- GaAlIn2SSe3 (P3m1), +0.8% uniaxial strain along [1-100]: LDA directional harmonic mean hole mass ⟨1/mh*⟩⁻¹ 0.183 m₀
- vacancy-ordered double perovskite SnRb2Br6 (Fm-3m), -2.25% biaxial strain in the (001) plane, other dimensions held: GLLB-SC (remark: doubtful) directional harmonic mean hole mass ⟨1/mh*⟩⁻¹ 1.163 m₀
- perovskite TaSrNO2 (I4/mcm), -2.4% biaxial strain in the (001) plane: PBEsol directional harmonic mean hole mass ⟨1/mh*⟩⁻¹ 0.376 m₀, E_strained − E_unstrained 18.16 meV per atom, mean biaxial stress (tension positive) -9.523 GPa
- ZnPbO2 (P4mm), +1.2% uniaxial strain along [110]: rev-vdW-DF2 (remark: doubtful) directional harmonic mean hole mass ⟨1/mh*⟩⁻¹ 0.865 m₀
- GaIn3Se3S (P3m1), -3% biaxial strain in the (0001) plane: LDA directional harmonic mean hole mass ⟨1/mh*⟩⁻¹ 0.305 m₀, E_strained − E_unstrained 14.44 meV per atom, mean biaxial stress (tension positive) -3.078 GPa
- InCuP2Se6, ultrathin sheet, +2% uniaxial strain along a shortest lattice vector: PBEsol (remark: doubtful) directional harmonic mean hole mass ⟨1/mh*⟩⁻¹ 0.522 m₀
- AlGa2BN4 (Pm): PBE (remark: doubtful) directional harmonic mean hole mass ⟨1/mh*⟩⁻¹ 0.561 m₀
- HgCd2Mg2Se5 (P3m1): RPBE directional harmonic mean hole mass ⟨1/mh*⟩⁻¹ 0.264 m₀
- ZnCdTe2 (P3m1), +1.5% biaxial strain in the (0001) plane, other dimensions held: PBE+D3(BJ) directional harmonic mean hole mass ⟨1/mh*⟩⁻¹ 0.188 m₀, E_strained − E_unstrained 4.172 meV per atom, mean biaxial stress (tension positive) 1.400 GPa
- PbTeO3 (P2_1/m): r2SCAN+rVV10 directional harmonic mean hole mass ⟨1/mh*⟩⁻¹ 2.281 m₀
- 2H-WS2, +3% biaxial strain in the (0001) plane, other dimensions held: optB88-vdW directional harmonic mean hole mass ⟨1/mh*⟩⁻¹ 0.625 m₀, E_strained − E_unstrained 29.21 meV per atom, mean biaxial stress (tension positive) 7.950 GPa [experiment: WS2 (single layer, P63/mmc): hole mass 0.4 m_e (monolayer, film, 110 K, ARPES)]
- Mg3Zn4O7 (R3m): PBE directional harmonic mean hole mass ⟨1/mh*⟩⁻¹ 0.766 m₀
- NaAlSiO4 (P63): PBE directional harmonic mean hole mass ⟨1/mh*⟩⁻¹ 2.165 m₀
- HfZrO4 (Pc), -1.5% biaxial strain in the (001) plane, other dimensions held: GLLB-SC (remark: doubtful) directional harmonic mean hole mass ⟨1/mh*⟩⁻¹ 1.486 m₀
- Ti2ZrHfO8 (C222), +4.5% biaxial strain in the (001) plane: PW91 (remark: doubtful) directional harmonic mean hole mass ⟨1/mh*⟩⁻¹ 2.100 m₀
- AuCa2N (Fm-3m), at 2.5 GPa: r²SCAN directional harmonic mean hole mass ⟨1/mh*⟩⁻¹ 0.248 m₀
- PbCaF4 (R-3m): PBE directional harmonic mean hole mass ⟨1/mh*⟩⁻¹ 4.649 m₀
- Ag2GeO2 (C2/c), +3% uniaxial strain along [001], other dimensions held: PBEsol directional harmonic mean hole mass ⟨1/mh*⟩⁻¹ 0.861 m₀, E_strained − E_unstrained 3.980 meV per atom, σ_uniaxial (tensile > 0) 2.974 GPa
- AlGaN2 (P3m1), +1.5% biaxial strain in the (11-20) plane, other dimensions held: LDA directional harmonic mean hole mass ⟨1/mh*⟩⁻¹ 0.623 m₀, E_strained − E_unstrained 7.245 meV per atom, mean biaxial stress (tension positive) 7.001 GPa
- Pb2HfZrO6 (P4/mmm): r²SCAN (remark: doubtful) directional harmonic mean hole mass ⟨1/mh*⟩⁻¹ 1.641 m₀
- MgBiSbSe4 (C2/m), +2% uniaxial strain along [100], other dimensions held: PBE (remark: doubtful: the differences between the cells may be largely numerical noise or rounding) directional harmonic mean hole mass ⟨1/mh*⟩⁻¹ 0.742 m₀
- Sn2ZnCdO6 (R3): r²SCAN (remark: doubtful) directional harmonic mean hole mass ⟨1/mh*⟩⁻¹ 2.576 m₀
- In2AlP2As (P3m1), +1.5% biaxial strain in the (0001) plane: LDA directional harmonic mean hole mass ⟨1/mh*⟩⁻¹ 0.125 m₀
- TiTlCsF6 (P3m1): PBEsol (remark: doubtful) directional harmonic mean hole mass ⟨1/mh*⟩⁻¹ 2.699 m₀
- Ca2PI (R-3m): WC directional harmonic mean hole mass ⟨1/mh*⟩⁻¹ 0.664 m₀
- 2H-SiC (P63mc), -1.5% biaxial strain in the (0001) plane: r²SCAN directional harmonic mean hole mass ⟨1/mh*⟩⁻¹ 0.680 m₀, E_strained − E_unstrained 9.484 meV per atom, mean biaxial stress (tension positive) -10.09 GPa [experiment: SiC (6H, P63mc): hole mass 1 m_e (p-type, Hall measurements)]
- AlGaInN3 (Cm): LDA directional harmonic mean hole mass ⟨1/mh*⟩⁻¹ 0.450 m₀
- Ta2YTiO8 (C2): PBEsol+U (remark: doubtful) directional harmonic mean hole mass ⟨1/mh*⟩⁻¹ 6.055 m₀
- HfMgSi2O7 (C2), +2.4% biaxial strain in the (010) plane: PBE directional harmonic mean hole mass ⟨1/mh*⟩⁻¹ 2.526 m₀, E_strained − E_unstrained 9.852 meV per atom, mean biaxial stress (tension positive) 5.517 GPa
- spinel Y2CdSe4: PBEsol directional harmonic mean hole mass ⟨1/mh*⟩⁻¹ 0.314 m₀
- KHClF (Ima2): PBEsol (remark: doubtful) directional harmonic mean hole mass ⟨1/mh*⟩⁻¹ 2.249 m₀
- TiZr2HfO8 (R-3m): r²SCAN directional harmonic mean hole mass ⟨1/mh*⟩⁻¹ 0.744 m₀